| formula | symmetry | case | functional | remark | result | expt. |
|---|---|---|---|---|---|---|
| trigonal ordered GaAs0.875P0.125 | P3m1 | (0001) in-plane biaxial strain of -0.8% | GGA-PBEsol | without LO-TO splitting | highest Γ-point phonon frequency 362 1/cm | - |
| InGaSeTe | R3m | +3% biaxial strain in the (0001) plane | r²SCAN | - | calculated lowest direct bandgap 0.257 eV | - |
| tetragonal KCuO | I4/mmm | - | PBE+D3(BJ) | - | calculated lowest direct bandgap 1.431 eV | - |
| InGaAlP3 | Imm2 | -1% biaxial strain in the (001) plane | GGA-PBE | - | atomic volume 22 Å³ per atom | - |
| 3C-SiC | - | (111) in-plane biaxial strain of +1% | EDIP (force field) | - | strain energy Es 3.253 meV per atom; avg. in-plane stress (+ = tension) 4.959 GPa | - |
| tetragonal Cd6ZnS7 | I-4m2 | (110) in-plane biaxial strain of -1% | Stillinger-Weber (force field) | - | atomic volume 24 Å³ per atom | - |
| orthorhombic TiVSi4 | Amm2 | - | GGA-PBE | - | formation enthalpy -0.4 eV/atom | - |
| beta-NiZn | Pm-3m | - | GGA-PBE | - | formation enthalpy -0.2 eV/atom | - |
| rhombohedral Sc2O3 | R-3 | pressurized to 4 GPa | AM05 | - | atomic volume 12 Å³ per atom | Sc2O3 (Ia-3) at ambient pressure: volume 11.89 Å³/atom (296 K, diffraction) |
| W3Mn | Pm-3n | on the lattice of W3Re | GGA-PBE | - | net magnetic moment μ 0.3 μB/atom | - |
| InGaAl2Sb4 | Cm | - | r²SCAN | - | calculated lowest direct bandgap 0.733 eV | - |
| spinel ZnCr2Se4 | - | - | SevenNet-l3i5 (machine-learned potential) | - | atomic volume 21 Å³ per atom | - |
| orthorhombic SiO2 | Cmcm | (100) in-plane biaxial strain of +0.5% | r²SCAN | doubtful | harmonic mean of the directional hole effective masses 1.851 m_e | - |
| monoclinic Sc2Cd3SnO8 | Cm | [001] axis strained uniaxially by +1% | SevenNet-0+D3(BJ) (machine-learned potential) | - | atomic volume 14 Å³ per atom | - |
| Zr4CP4 | I4/mmm | - | PET-OMAD-S (machine-learned potential) | - | atomic volume 24 Å³ per atom | - |
| tetragonal TaSe4 | P4/mcc | - | PET-OMAD-S (machine-learned potential) | - | minimum optical phonon frequency ω_min at the Γ point (imaginary modes negative) 87.17 1/cm | - |
| cubic V6OsGe | Pm-3 | under uniaxial strain of +3% in the [110] direction, other dimensions fixed | GGA-PBE | - | electronic density of states near the Fermi level (within about 0.2 eV) 0.901 states/eV per atom; strain energy Es 11.58 meV per atom; σ (uniaxial, tension positive) 9.010 GPa | - |
| trigonal ZrSi5Ge6 | P3m1 | - | PET-MAD-S 1.6 (machine-learned potential) | without LO-TO splitting | highest Γ-point phonon frequency 405 1/cm | - |
| O3-NaCoO2 | R-3m | +2% uniaxial strain along [1-100] | WC | - | strain energy Es 3.092 meV per atom; σ (uniaxial, tension positive) 5.364 GPa | - |
| GeSb2Se4 | - | two-dimensional (2D) nanosheet, biaxial in-plane strain ε = -0.8% | vdW-DF-cx | doubtful | electron affinity (EA) 4.6 eV | - |
| orthorhombic TbMn2OsB4 | Cmcm | - | GGA-PBE | - | formation enthalpy -0.3 eV/atom | - |
| B6N3AsP2 | Cm | +2% biaxial strain in the (001) plane | GFN1-xTB (tight binding) | - | strain energy Es 12.47 meV per atom; avg. in-plane stress (+ = tension) 10.59 GPa | - |
| monoclinic MgMnOS | Cm | [100] axis strained uniaxially by +3.6% | GGA-PBE | - | atomic volume 14 Å³ per atom | - |
| monoclinic ZrPtSe4 | P2/c | (100) in-plane biaxial strain of -1% | r²SCAN | - | calculated lowest direct bandgap 0.652 eV | - |
| Ni6AlSn2 | P-62m | - | GGA-PBE | - | c33 155.7 GPa; c44 45.28 GPa | - |
| In2B4N3P3 | Amm2 | - | LDA | - | calculated lowest direct bandgap 0.691 eV | - |
| cubic RbBr | Pm-3m | shear strain of +2.25% between the [001] and [110] directions | LDA | - | strain energy Es 0.561 meV per atom; shearing stress 0.255 GPa | - |
| CrFePtNi | Pmm2 | +1.5% biaxial strain in the (100) plane, other dimensions held | r²SCAN | - | net magnetic moment μ 0.0 μB/atom | - |
| trigonal TaVN2 | P3m1 | - | GGA-PBEsol | - | formation enthalpy -1.1 eV/atom | - |
| WC-type NbN | P-6m2 | - | SCAN | - | atomic volume 11 Å³ per atom | volume 10.44 Å³/atom (diffraction) |
| AuRuC2O6 | R-3 | - | GGA-PBE | doubtful: it includes the strain energy of another functional's geometry | formation enthalpy -0.8 eV/atom | - |
| tetragonal ZrGeO4 | P-4m2 | - | GGA-PBEsol | without LO-TO splitting | highest Γ-point phonon frequency 699 1/cm | ZrGeO4 (I41/a): highest zone-centre phonon 802 cm⁻¹ (powder, Raman spectroscopy) |